At the mBEEF level, SeS2 (space group P1, no. 1) shows a calculated widest band gap in the vicinity of the Fermi level of 1.815 eV and a calculated energy gap between occupied and unoccupied states of 1.815 eV.
At the vdW-DF-cx level, MgCdZn2Te4 (space group R3m) shows a calculated widest band gap in the vicinity of the Fermi level of 0.845 eV and a calculated energy gap between occupied and unoccupied states of 0.845 eV.
According to MS0, Al-site Mo in chalcopyrite CuAlTe2 (1 out of 8) has a calculated widest band gap in the vicinity of the Fermi level of 0.370 eV and a calculated energy gap between occupied and unoccupied states of 0.370 eV. In experiments on undoped CuAlTe2 (I-42d), the band gap is 2.18 eV (single crystal, 80 K, absorption edge from transmission and reflection).
According to DFT-PBEsol, a neutral O interstitial in Cs2InCrBr6 (space group Fm-3m) (30-atom cell) (remark: not the ground state) has a calculated widest band gap in the vicinity of the Fermi level of 0.307 eV and a calculated energy gap between occupied and unoccupied states of 0.307 eV.
At the HSE06+D3(BJ) level, HfS3 (space group P21/m, no. 11) shows a calculated widest band gap in the vicinity of the Fermi level of 1.962 eV and a calculated energy gap between occupied and unoccupied states of 1.962 eV. Experiment gives HfS3 (P21/m) an optical gap of 2.8 eV (ZrSe3 type, optical absorption).
At the DFT-HSE06 level, Ga-site Cd in Sr3Ga3Si2SbO14 (space group P321, no. 150) (Cd doping level: 11.1%) shows a calculated widest band gap in the vicinity of the Fermi level of 3.901 eV, a calculated energy gap between occupied and unoccupied states of 1.109 eV, a total magnetization of the cell of 1 Bohr magnetons and a maximum local spin moment of 0.253 Bohr magnetons.
At the RS-DDH level, MgCdZn3O5 (space group Cm, no. 8) shows a calculated widest band gap in the vicinity of the Fermi level of 2.507 eV and a calculated energy gap between occupied and unoccupied states of 2.507 eV.
At the r²SCAN+rVV10 level, Hf substituting for Al in AgAlO2 (space group Pna21) (1 in 8) shows a calculated widest band gap in the vicinity of the Fermi level of 1.103 eV and a calculated energy gap between occupied and unoccupied states of 0.000 eV. When undoped AgAlO2 (Pna21) is measured, the band gap is 2.8 eV (powder).